First-principles data

crystal & space group & system & experimental value & theory & remark & result \\
\hline
LaTi2Zn & P4/mmm, No. 123 & - & - & PBEsol & - & out-of-plane (c-axis) ρλ product 24.28 10⁻¹⁶ Ω m²; Voigt-Reuss-Hill Poisson ratio ν_VRH 0.320; polycrystalline longitudinal sound velocity 4.106 km/s; polycrystalline transverse sound velocity 2.111 km/s; Debye temperature from elastic constants 262.6 K \\
full-Heusler MnCo2Sn & - & - & volume 13.57 Å³/atom (diffraction) & PET-OMat-S (machine-learned potential) & - & volume 13 Å³ per atom \\
In2ZnGeN4 & Pm & - & - & PBEsol & - & lowest zone-center optical phonon frequency (negative if imaginary) 83.24 cm⁻¹ \\
ordered W0.5Mo0.5Rh & Pmm2, No. 25 & - & - & PBEsol+DMFT & - & maximum long-time d-shell magnetic moment in the paramagnetic phase 0.135 Bohr magnetons; instantaneous d-shell moment (maximum over sites) 1.777 Bohr magnetons; quasiparticle mass enhancement 1.090 \\
In2Sb2TeSe5 & Pm, No. 6 & - & - & rVV10 & - & highest Γ-point phonon frequency of the simulation cell 182.4 cm⁻¹; mixing energy relative to InSbTe3 and InSbSe3 in the R3m structure 15.32 meV atom⁻¹; hole effective mass (harmonic mean over directions) 0.347 m₀ \\
Sr4SnS5 & I4/mmm, No. 139 & - & - & PET-OMAD-S (machine-learned potential) & - & K0 54 GPa \\
PNO & Cc, No. 9 & - & - & PBEsol & without LO-TO splitting & highest phonon wavenumber at q = 0 (without LO–TO splitting) 1280 cm⁻¹ \\
TiGe2O6 & P-31m & on the lattice of ZrGe2O6 & - & r2SCAN+D3(BJ) & without LO-TO splitting & highest phonon wavenumber at q = 0 (without LO–TO splitting) 677 cm⁻¹ \\
GdSiO & C2/m, No. 12 & +1% uniaxial strain along [11-20] & - & HSE06 & - & total magnetic moment per atom 0.0 Bohr magnetons per atom \\
InSbO4 & I-4 & - & - & PBEsol & doubtful: it relaxed to a cell whose proportions differ from the given one's by over 8% & lowest zone-center optical phonon frequency (negative if imaginary) 108.2 cm⁻¹ \\
Sr2PtPd3 & R-3m, No. 166 & - & - & BLYP & - & computed VBM–CBM gap 0.0 eV \\
CsRbKIrBr6 & F-43m, No. 216 & - & - & AM05 & - & E_f -1.2 eV atom⁻¹ \\
Cd2SiTe4 & I-42m & - & - & GAM & - & stiffness matrix element C13 17.85 GPa; stiffness matrix element C33 30.76 GPa; stiffness matrix element C44 15.94 GPa; Voigt-Reuss-Hill Poisson ratio ν_VRH 0.277; polycrystalline longitudinal sound velocity 2.737 km/s; polycrystalline transverse sound velocity 1.521 km/s \\
Zn6SSeTe4 & P3m1, No. 156 & - & - & r2SCAN & - & E_f -0.6 eV atom⁻¹ \\
SrAg5 & P6/mmm, No. 191 & +3% biaxial strain in the (11-20) plane, other dimensions held & - & r2SCAN & - & average nearest-neighbor distance ⟨dNN⟩ 2.951 Å; shortest Ag–neighbor distance in the first coordination shell 2.844 Å; distance from silver to the furthest atom in its first coordination sphere 2.933 Å \\
SiO2 & P2_1/c, No. 14 & -0.75% biaxial strain in the (100) plane & unstrained SiO2 (P3221): volume 12.54 Å³/atom (diffraction) & MACE-MPA-0 (machine-learned potential) & - & volume 15 Å³ per atom \\
MnCo & Pmma, No. 51 & +1% biaxial strain in the (001) plane & - & HSEsol & - & mean density of states in a window of roughly ±0.2 eV centred on EF 0.426 states/eV per atom; mean magnitude of the group velocity on the Fermi surface 5.740 10⁵ m/s; strain energy per atom 4.378 meV atom⁻¹; average in-plane stress (tensile positive) 7.092 GPa \\
Zr3Al3Si2C4 & P-3m1, No. 164 & - & - & PET-OMat-S (machine-learned potential) & - & volume 14 Å³ per atom \\
Ru2B3 & P6_3/mmc, No. 194 & - & - & LDA & - & E_f -0.3 eV atom⁻¹ \\
Ti4TaNbMo6 & Cm, No. 8 & - & - & rVV10 & doubtful: it includes the strain energy of another functional's geometry & mixing energy relative to Ti2NbMo3 and Ti2TaMo3 in the Amm2 structure 0.276 meV atom⁻¹ \\
CaScCu2Pb2 & P-3m1, No. 164 & - & - & r2SCAN & - & lowest zone-center optical phonon frequency (negative if imaginary) 59.88 cm⁻¹ \\
NiRhAl2 & P4/mmm, No. 123 & - & - & AM05 & - & mean density of states in a window of roughly ±0.2 eV centred on EF 0.540 states/eV per atom; mean magnitude of the group velocity on the Fermi surface 4.842 10⁵ m/s \\
ZrAgCu & I4mm & - & - & BEEF-vdW & - & K0 108 GPa \\
YFe2Ge2 & I4/mmm, No. 139 & - & band gap 0 eV (a metal, no gap) & HSE06 & doubtful: it relaxed to a cell whose proportions differ from the given one's by over 8% & computed VBM–CBM gap 0.0 eV \\
ordered Sn0.5Ge1.5C & P3m1, No. 156 & +0.8% biaxial strain in the (0001) plane & - & PET-OMAD-S (machine-learned potential) & - & volume 17 Å³ per atom \\
Ba2GeTe4 & P2_1/m, No. 11 & - & - & DD-r2SCANH & - & computed VBM–CBM gap 1.5 eV \\
ordered PbSe0.2Te0.8 & R3m, No. 160 & - & - & HISS & - & volume 44 Å³ per atom \\
Ir4S3OCl4 & P3m1, No. 156 & - & - & rVV10 & - & E_f -0.5 eV atom⁻¹ \\
antiperovskite Sc3AlC & Pm-3m & - & - & HSE06 & - & computed VBM–CBM gap 0.0 eV \\
ScIn3AlN5 & R3m, No. 160 & +3% uniaxial strain along [1-100] & - & HSE06 & - & unit-cell parameter a 3.489 Å; c-axis lattice parameter 41.86 Å; density 5.611 g/cc; average nearest-neighbor distance ⟨dNN⟩ 2.063 Å; shortest Al–neighbor distance in the first coordination shell 1.875 Å; distance from aluminum to the furthest atom in its first coordination sphere 2.113 Å \\
CaLa2Ir & R-3m & - & - & HSE06 & - & K0 25 GPa \\
hexagonal BaBr2 & - & +3% uniaxial strain along [1-100], other dimensions held & - & LDA & - & strain energy per atom 4.630 meV atom⁻¹; uniaxial stress (+ tensile, − compressive) 1.561 GPa \\